Calculated properties

crystal; space group; system; functional; remark; result; experiment
ordered MoS1.5Se0.5; P3m1; neutral F interstitial, 24-atom cell, from the pure elements; SCAN; doubtful: it includes the strain energy of another functional's geometry; E_f -0.4 eV; -
MoTi2Si6; C222; (001) face, 6.5 Å film; PBEsol; -; density of states N(E) averaged over approximately EF ± 0.2 eV 0.864 states/eV per atom; -
ordered Hf0.5Ti0.5Se2; C2/m; 2D form, 3 layers; PBEsol; -; theoretical energy band gap 0.0 eV; -
AlCl3; -; Ge substituting for Al in a sheet, 12.5% Ge; BLYP; -; E_vac − E_CBM 6.3 eV; -
Si3GeSn2; Imm2; (100) face, 8.2 Å film, hydrogen-capped; r²SCAN; -; "slab thickness between the outermost non-H nuclei 6.431 angstrom; d_min (non-H atoms only) 2.346 angstrom"; -
CuBaTeF; P4/nmm; (100) face, 8.6 Å film; LDA; -; specific surface energy 0.5 J m⁻²; -
tetragonal zirconia; -; (100) face, 10.8 Å film; HSE06@PBE; -; theoretical energy band gap 5.4 eV; bulk ZrO2 (tetragonal, P42/nmc): band gap = 5.8 eV
zinc-blende AlP; F-43m; (110) surface, 17.4 Å film; HSE03; -; theoretical lowest direct bandgap 2.099 eV; bulk AlP (zincblende, F-43m): smallest direct gap = 3.63 eV (4 K, optical)
ditungsten boride (W2B); I4/mcm; neutral vacancy on the W sublattice, 24-atom cell, B-rich; r²SCAN+SOC; doubtful: it includes the strain energy of another functional's geometry; E_f 2.3 eV; -
pre-perovskite lead titanate; I4/m; -; PBE; -; "lattice parameter along the a axis 12.69 angstrom; c-axis length 3.797 angstrom"; a = 12.385, c = 3.82 Å (293 K, diffraction)
zinc selenide (ZnSe); P4/nmm; 2D form, 2 layers; PBE+D3; -; E_vac − E_CBM 3.7 eV; ZnSe (F-43m): electron affinity = 4.09 eV (approximate value)
antimony selenide (Sb2Se3); Pnma; 2D form, 2 layers; r²SCAN+rVV10; -; theoretical energy band gap 0.9 eV; bulk Sb2Se3 (Pnma): band gap = 1.2 eV (300 K)
ZnTa2O6; C2; (001) surface, 17.5 Å film; PET-OMAD-S+D3(BJ) (machine-learned potential); -; specific surface energy 1.7 J m⁻²; -
Ta2W2SeSTe6; Pm; -; r²SCAN; doubtful: it includes the strain energy of another functional's geometry; heat of formation -0.3 eV per atom; -
InAg; P-6m2; (11-20) face, 4.9 Å film; PBE; -; electron work function 4.2 eV; -
theta-TaN; P-6m2; -; PET-OMat-S (machine-learned potential); -; heat of formation -1.2 eV per atom; TaN (phase not stated): formation enthalpy = -58.2 kcal/mol (298 K)
BiSnSbTe4; R3m; -; LDA; without LO-TO splitting; highest Γ-point phonon frequency 160 cm-1; -
Cu2MoTi; Pmn21; -; PBE; -; heat of formation 0.2 eV per atom; -
GeSi3C3Sn; P3m1; -; PBE; doubtful: the average over energy may be far from the value at the Fermi level itself, and can even change the other way; density of states N(E) averaged over approximately EF ± 0.4 eV 0.153 states/eV per atom; -
ordered Sn0.25Ge0.625Si0.125; P3m1; neutral vacancy on the Ge sublattice (site 5 of 5), under -2.4% of biaxial strain in the (0001) plane, 32-atom cell, from the pure elements; SevenNet-0 (machine-learned potential); -; E_f 0.6 eV; -
PtNi4La; Cmmm; -; PBE; -; theoretical energy band gap 0.0 eV; -
LaRbS2; R-3m; neutral vacancy on the La sublattice, 28-atom cell; PBEsol; -; "mean outward relaxation of the nearest neighbours around the defect 0.267 angstrom; largest atomic shift in the host crystal 0.275 angstrom"; -
ε-InAu3; -; -; PBEsol; -; density of states N(E) averaged over approximately EF ± 0.2 eV 0.306 states/eV per atom; -
ordered Al0.25In0.75Sb; Pm-3m; -; PET-OMat-S (machine-learned potential); -; average volume per atom 28 Å^3/atom; -
Si2CGe; P3m1; P dopant on a C site (site 3 of 4), 1 in 12; PBEsol; doubtful: it includes the strain energy of another functional's geometry; energy of substitution -0.5 eV; -
Sn2CuAu; P-3m1; (11-20) face, 4.2 Å film; PBEsol; -; "average distance from each atom to its closest neighbor 2.603 angstrom; vertical distance between the film's topmost and bottommost nuclei 2.257 angstrom; minimum distance between any two atoms 2.595 angstrom"; -
InAlSb2; P3m1; neutral Sb vacancy (next to 1 Al and 3 In), 36-atom cell, from the pure elements; PET-OMat-S (machine-learned potential); -; E_f 2.0 eV; -
ordered In0.5Ga0.5N; P3m1; (11-20) face, 6.7 Å film; PBE+D3(BJ); -; IP 5.5 eV; -
Ge2HfSiN4O2; P1; -; PBEsol; -; conduction-band effective mass 0.44 m_0; -
In2AlGaSn8P4; P-6m2; -; PBE; -; density of states N(E) averaged over approximately EF ± 0.4 eV 0.455 states/eV per atom; -
ScInTe3; Cm; 2D form, 1 layer; LDA; doubtful: it includes the strain energy of another functional's geometry; heat of formation -0.7 eV per atom; -
C15 CaPt2; Fd-3m; Cu substituting for Pt, 1 in 16; PBE; -; energy of substitution 0.9 eV; -